Calculated properties

InGaO3 (space group No. 194), constrained to the LuGaO3 lattice | DFT-PBE | calculated smallest direct gap 1.317 eV; vs experiment: unstrained InGaO3 (β-Ga2O3 type, C2/m): band gap 3.3 eV (approximate)
SrPbSn2O6 (space group No. 121) | DFT-PBE | calculated smallest direct gap 1.705 eV
β-mercury(II) sulfide | PBE0 | calculated smallest direct gap 0.538 eV; vs experiment: HgS (F-43m): optical gap 0.54 eV (film, absorption edge from transmission and reflection)
MoSeTe, sheet | WC | calculated smallest direct gap 1.410 eV